* MgCdGe$_{2}$P$_{4}$ [I$\bar{4}$, No. 82], under biaxial strain of -1.2% in the (001) plane: GGA-PBEsol (remark: doubtful) average electron effective mass 0.16 m₀
* ScIn3O6 [R3], -0.8% biaxial strain in the (0001) plane: GGA-PBEsol average electron effective mass 0.26 m₀
* Li$_{8}$SiGeO$_{8}$ [Amm2, No. 38]: GGA-PBE lattice parameter along the a axis 6.023 Å, unit-cell parameter b 7.736 Å, c-axis length 7.372 Å, ρ$_{calc}$ 2.748 g/cm³, average nearest-neighbor distance ⟨d$_{NN}$⟩ 1.823 Å, shortest center-to-vertex distance in the Ge coordination polyhedron 1.780 Å
* GaAl$_{5}$P$_{6}$ [P3m1, No. 156]: GGA-PBE average electron effective mass 0.34 m₀
* RbAlSiO$_{4}$ [P6$_{3}$, No. 173]: HSE06@PBE computed minimum direct energy gap 6.453 eV
* Sn$_{6}$S [P$\bar{3}$1c, No. 163], under biaxial strain of +1% in the (0001) plane: rev-vdW-DF2 density of states within about 0.4 eV of the Fermi energy 0.523 states/eV per atom, average of the two in-plane principal stresses (tension taken as positive) 0.774 GPa
* Sn$_{4}$S$_{2}$SeTe [C2/m, No. 12], under biaxial strain of +1% in the (100) plane: r²SCAN computed band gap 0.00 eV
* K2PtCl6-type Rb$_{2}$WCl$_{6}$: GGA-PBEsol V/N 26.3 Å3/atom; vs measured: volume 27.42 Å³/atom (293 K, diffraction)